DFT results

Within GGA-PBE, tetragonal HgNSr in P4_2/mmc is found to have an elastic stiffness coefficient c33 of 75.44 GPa, an elastic stiffness coefficient c44 of 15.16 GPa, a polycrystalline Poisson's ratio ν (Hill average) of 0.320, a polycrystalline longitudinal elastic wave velocity vl of 3.223 km/s, a shear sound speed (polycrystalline) of 1.659 km/s and a θD from elastic constants of 195.7 K.
When GeTe (R3m) is measured, the Poisson's ratio is 0.25 (rhombohedral, ceramic, 300 K, derived from ultrasonic sound velocities), the longitudinal speed of sound is 2.98 km/s (polycrystal, 300 K, resonant ultrasound), the transverse speed of sound is 1.959 km/s (rhombohedral, ceramic, 300 K, ultrasonic flaw detector) and the Debye temperature is 205 K (trigonal, distorted NaCl, calorimetric, 3-D Debye fit to heat capacity, 50 K to room temperature). rhombohedral GeTe was studied in GGA-PBEsol, where its elastic stiffness coefficient c33 equals 72.14 GPa, its elastic stiffness coefficient c44 equals 52.70 GPa, its polycrystalline Poisson's ratio ν (Hill average) equals 0.211, its polycrystalline longitudinal elastic wave velocity vl equals 4.063 km/s, its shear sound speed (polycrystalline) equals 2.460 km/s and its θD from elastic constants equals 270.8 K.
rhombohedral GeSeSnTe in R3m was studied in DFT-LDA, where its elastic stiffness coefficient c33 equals 55.45 GPa, its elastic stiffness coefficient c44 equals 39.22 GPa, its polycrystalline Poisson's ratio ν (Hill average) equals 0.227, its polycrystalline longitudinal elastic wave velocity vl equals 3.687 km/s, its shear sound speed (polycrystalline) equals 2.191 km/s and its θD from elastic constants equals 244.0 K.
Within GFN1-xTB (tight binding), TaSi4Ge5 in I-4m2 is found to have an elastic stiffness coefficient c33 of 124.4 GPa and an elastic stiffness coefficient c44 of 12.71 GPa.